[revPBE] AuInSn3 (Cc, No. 9): density of states within about 0.2 eV of the Fermi level = 0.381 states/eV per atom
[PBEsol] LiIn2Sn (Fm-3m, No. 225): density of states within about 0.2 eV of the Fermi level = 0.644 states/eV per atom
[r2SCAN] Ce3Ga (Pm-3m, No. 221): density of states within about 0.2 eV of the Fermi level = 1.779 states/eV per atom, mean Fermi velocity = 2.012 10⁵ m/s, spin polarisation near the Fermi level = 34.29 %, largest spin moment on one atom = 0.914 μB
[GFN1-xTB (tight binding)] Si5C3Ge2 (R3m, No. 160), +0.5% biaxial strain in the (0001) plane: density of states within about 0.2 eV of the Fermi level = 0.180 states/eV per atom
[rSCAN] Sn2GePb (P3m1): density of states within about 0.2 eV of the Fermi level = 0.103 states/eV per atom
[PBE] HfNbCN (P4/mmm, No. 123): density of states within about 0.2 eV of the Fermi level = 0.358 states/eV per atom, mean Fermi velocity = 8.076 10⁵ m/s
[LDA] Mn3PdN (Pm-3m, No. 221), on the lattice of Mn3NiN: density of states within about 0.2 eV of the Fermi level = 1.065 states/eV per atom, largest spin moment on one atom = 0.000 μB
[PBEsol] Ti2Ru4RhAl3 (P4mm, No. 99), -0.75% biaxial strain in the (110) plane: density of states within about 0.2 eV of the Fermi level = 0.473 states/eV per atom, energy relative to the unstrained cell = 2.248 meV/atom, mean in-plane stress, positive in tension = -3.314 GPa
[PBEsol] Sc2RuFeO6 (R3, No. 146): density of states within about 0.2 eV of the Fermi level = 0.584 states/eV per atom, spin polarisation near the Fermi level = 44.41 %, largest spin moment on one atom = 3.611 μB
[PBE] TiVC2 (R-3m, No. 166), +2% biaxial strain in the (11-20) plane, other dimensions held: density of states within about 0.2 eV of the Fermi level = 0.453 states/eV per atom, mean Fermi velocity = 3.817 10⁵ m/s, energy relative to the unstrained cell = 15.45 meV/atom, mean in-plane stress, positive in tension = 12.48 GPa
[TPSS] MnCo (P-6m2, No. 187), +3% uniaxial strain along [0001], other dimensions held: density of states within about 0.2 eV of the Fermi level = 1.398 states/eV per atom, mean Fermi velocity = 3.078 10⁵ m/s
[LDA] HfWSi4 (Amm2, No. 38): density of states within about 0.2 eV of the Fermi level = 0.452 states/eV per atom
[r2SCAN] delta-titanium(II) hydride (Fm-3m, No. 225): density of states within about 0.2 eV of the Fermi level = 0.549 states/eV per atom, mean Fermi velocity = 1.989 10⁵ m/s
[LDA] BaCd2PSb (P3m1, No. 156): density of states within about 0.2 eV of the Fermi level = 0.031 states/eV per atom
[PBEsol] rhombohedral elemental antimony, +2.25% shear strain between [0001] and [1-100] (remark: doubtful: the k-mesh, or the interpolation on it, may be too coarse): density of states within about 0.2 eV of the Fermi level = 0.093 states/eV per atom
[revTPSS] Mg3Sb2As2P2 (Cmm2, No. 35), -0.5% uniaxial strain along [010]: density of states within about 0.2 eV of the Fermi level = 0.251 states/eV per atom
[PBEsol] WVCN (Pmm2, No. 25), at 4 GPa: density of states within about 0.2 eV of the Fermi level = 0.134 states/eV per atom
[RPBE] ordered ReSSe0.5Te0.5, 2D sheet: density of states within about 0.2 eV of the Fermi level = 0.245 states/eV per atom
[PBEsol] half-Heusler LuAuSn, at 1 GPa: density of states within about 0.2 eV of the Fermi level = 0.068 states/eV per atom
[r2SCAN] Ga2Al3N4As (Imm2, No. 44): density of states within about 0.2 eV of the Fermi level = 0.097 states/eV per atom
[PBE] CoCuIn3 (P3m1, No. 156): density of states within about 0.2 eV of the Fermi level = 0.416 states/eV per atom, shear modulus (Hill average) = 41.62 GPa, Young's modulus (Hill average) = 107.6 GPa, elastic constant C11 = 134.0 GPa, elastic constant C12 = 70.76 GPa, elastic constant C13 = 46.69 GPa
[PBE] KMoAsCl2 (P-6m2, No. 187): density of states within about 0.2 eV of the Fermi level = 0.190 states/eV per atom, spin polarisation near the Fermi level = -15.75 %, largest spin moment on one atom = 1.240 μB
[PBE] delta′-NbN (P63/mmc): density of states within about 0.2 eV of the Fermi level = 0.204 states/eV per atom, mean Fermi velocity = 4.504 10⁵ m/s, shear modulus (Hill average) = 199.7 GPa, Young's modulus (Hill average) = 494.9 GPa, elastic constant C11 = 584.8 GPa, elastic constant C12 = 202.9 GPa [measured: NbN (hexagonal epsilon-NbN, P63/mmc): shear modulus = 200.5 GPa (ceramic, 300 K, ultrasonic interferometry); NbN (ε, hexagonal, P63/mmc): Young's modulus = 480 GPa]
[WC] Cu3Au-type PtCu3: density of states within about 0.2 eV of the Fermi level = 0.470 states/eV per atom, mean Fermi velocity = 5.113 10⁵ m/s